Calculated properties

Zn2As2O7 (space group C2/m), +2% uniaxial strain along [010], other dimensions held | DFT (PBE) | calculated minimum direct band gap 2.011 eV
CsCdF2I (space group Pmmm), +1% biaxial strain in the (001) plane | PBE0@PBE | calculated minimum direct band gap 3.988 eV
monoclinic Li2ZrO3 (space group C2/c), +1% biaxial strain in the (001) plane | HSE06@PBE | calculated minimum direct band gap 5.849 eV [observed: unstrained Li2ZrO3 (C2/c): smallest direct gap = 5.5 eV (powder, UV-vis diffuse reflectance)]
ordered CdS0.75Se0.25 (space group C2/m), -1% biaxial strain in the (001) plane | DFT (r2SCAN) | calculated minimum direct band gap 0.399 eV
HgF2 (space group P42/mnm) | PBE0 | calculated minimum direct band gap 3.818 eV
Mg2ZnO3 (space group P-3m1) | PBE0 | calculated minimum direct band gap 5.517 eV
Y2O3 (space group R-3c), -2.4% biaxial strain in the (11-20) plane | PBE0@PBE | calculated minimum direct band gap 6.875 eV [observed: unstrained Y2O3 (cubic, Ia-3): band gap = 5.6 eV]
InGaAlAs3 (space group P3m1), on the lattice of InGaAlP3 | hybrid DFT (HSE06) | calculated minimum direct band gap 1.408 eV